Simulation summary

crystal  space group  case  theory  result  measured
half-Heusler YPdBi  F-43m  -  hybrid DFT (HSE06)  calculated electronic band gap 0.31 eV  band gap 0.1 eV (4.6 K, scanning tunnelling spectroscopy)
Bi2SbTe4  R-3m, rhombohedral  -  r2SCAN+rVV10  crystallographic density Dx 7.38 g cm⁻³; energy relative to the most stable decomposition products 81 meV atom⁻¹; cohesive energy of the solid 2.70 eV atom⁻¹; N(EF) 0.47 per eV per atom  -
Ga4Bi3As  I-42m, tetragonal  (112) surface plane  DFT (r2SCAN)  surface energy 0.57 J/m^2  -
Ni2Be2P  P3m1  -  DFT (r2SCAN)  net spin moment 0.00 μB/atom  -
Cu37Ga9Si6  R3m  -  DFT (r2SCAN)  net spin moment 0.00 μB/atom  -
Cs4BaSr3Sb3AsO12  P3  -  DFT (r2SCAN)  phonon thermal conductivity κph in the direction where it is highest, from the Boltzmann equation with r2SCAN at room temperature 1.27 W m-1 K-1  -
MgZnNi3O8  R-3m, rhombohedral  -  hybrid DFT (HSE06)  V/N 10.5 Å^3/atom  -
Ti5CuBi3  P6_3/mcm, hexagonal  -  DFT (r2SCAN)  bulk modulus 113 GPa  -
MnAl2CrN4  I-4, tetragonal  -  DFT (r2SCAN)  bulk modulus 189 GPa  -
V2Au3N  P-3m1, trigonal  -  phonons alone in PBEsol, at 300 K  electronic mean free path ℓ at room temperature 13.1 nm  -
YScTe6  Pmmn, orthorhombic  -  r2SCAN+rVV10  hyperbolic window width ΔE 1.66 eV; C* 8; CIELAB lightness 74; redness (a*) 6; b* 5; smallest principal plasma frequency ħω_p 0.52 eV  -
tantalum disilicide (TaSi2)  I4/mmm, tetragonal  (102) surface plane  DFT (r2SCAN)  electron work function 4.63 eV  TaSi2 (P6422): work function 4.75 eV
BaSn2TeSe2  P-3m1, trigonal  -  TASK  calculated difference between the minimum direct gap and the fundamental gap with the TASK functional 0.00 eV  -
Cd3Sn  R-3m, rhombohedral  -  DFT (r2SCAN)  E_f 0.09 eV atom⁻¹  -
BaMn2Te5  P4/nmm, tetragonal  -  r2SCAN+rVV10  maximum magnetic moment on an individual atom 4.27 Bohr magnetons; μ_0M_s 0.00 T; magnitude of the spin polarization at the Fermi level 0.00 %; magnetic energy difference ΔE = E_other − EFM (lowest-energy other order) -302 meV per magnetic atom  -
NaSn  Cmcm, orthorhombic  -  rev-vdW-DF2  calculated electronic band gap 0.00 eV  -